Computed values

DFT (r2SCAN) predicts that the $\mathrm{Vac_{Hf}}^{×}$ defect in PdPtHfSc (F$\bar{4}$3m) (cell size N$_{atoms}$ = 32) has a mean density of states in a window of roughly ±0.4 eV centred on E$_F$ of 0.596 states/eV per atom.
DFT (r2SCAN) predicts that the $\mathrm{Vac_{Al}}^{×}$ defect in AlAu$_4$ScMg$_2$ (R$\bar{3}$m) (cell size N$_{atoms}$ = 32) has an average displacement of first-nearest-neighbor atoms away from the defect site of 0.091 Å and a max. displacement of host atoms of 0.113 Å.
DFT (r2SCAN) gives the $\mathrm{Ag_{Pd}}$ defect in Au$_5$Pd$_2$Mg (Pbam) (1 in every 8 substituted) an energy of substitution of 0.39 eV.
r²SCAN+SOC predicts that the (111) face of Rh$_3$W (Pm$\bar{3}$m) (11.0 Å thin film) has a work function φ of 5.20 eV.
hybrid DFT (HSE06) predicts that the $\mathrm{Nb_{Hf}}$ defect in SnHfSr$_2$O$_6$ (P2$_1$/c) (1 in every 4 substituted) has a calculated largest energy gap near the Fermi level of 3.615 eV, a calculated HOMO-LUMO gap of 1.933 eV, a total magnetization of the cell of 1 μB and a largest on-site spin moment of 0.758 μB.
MACE-MPA-0 (machine-learned potential) predicts that Ca4In2Ga2PN3 (I4mm) has a bulk modulus B$_0$ of 55 GPa.
HISS predicts that the (010) face of Li$_5$NBr$_2$ (Immm) (14.9 Å thin film) (remark: doubtful: it includes the strain energy of another functional's geometry) has a γ$_{surf}$ of 0.40 J/m2.
DFT (r2SCAN) gives the $\mathrm{Vac_{Ta}}^{×}$ defect (6-fold site) in Ta$_3$HfC$_2$ (P6$_3$/mmc) (48-site supercell, all Δμ = 0 relative to the elemental phases) a defect formation enthalpy ΔH$_f$ of 4.81 eV.
PET-OMat-S (machine-learned potential) gives cubic YMnAl$_{3}$ (Pm$\bar{3}$m, cubic) a G$_{VRH}$ of 43.32 GPa, an E$_{VRH}$ of 110.3 GPa, an elastic stiffness constant C$_{11}$ of 236.9 GPa, an elastic stiffness constant C$_{12}$ of 2.76 GPa, an elastic stiffness constant C$_{44}$ of 18.91 GPa and a ν$_{VRH}$ of 0.273.
hybrid DFT (HSE06) predicts that Bi substituting for Ta (next to 4 N and 2 O) in TaNO (C2/m) (1 in 16) has a calculated largest energy gap near the Fermi level of 2.482 eV and a calculated HOMO-LUMO gap of 2.482 eV. Measurements on undoped TaNO (C2/m) find an optical gap of 2.15 eV (roughly, at an unstated temperature).
DFT-PBEsol predicts that the (11$\bar{2}$0) face of NbTaCr$_2$C$_4$ (R$\bar{3}$m) (7.7 Å thin film) has a work function φ of 4.43 eV.
HISS predicts that the $\mathrm{Vac_{Zr}}^{×}$ defect in MoWZrN$_2$ (Cc) (cell size N$_{atoms}$ = 30) has a mean density of states in a window of roughly ±0.4 eV centred on E$_F$ of 0.281 states/eV per atom.